Simulation summary

Crystal; Symmetry; System; Theory; Theoretical energy gap [eV]; experimental value
FeSi-type ruthenium monosilicide; No. 198; -; PBEsol; 0.22; band gap = 0.31 eV (activated resistivity)
Cs2In2Br3F3; R3m; +3.6% biaxial strain in the (0001) plane; PBE0; 4.11; -
indium(I) bromide; -; nanosheet; HSE06@PBE; 3.07; -
cesium hexafluoroniobate; No. 148; -; PBE0; 8.22; -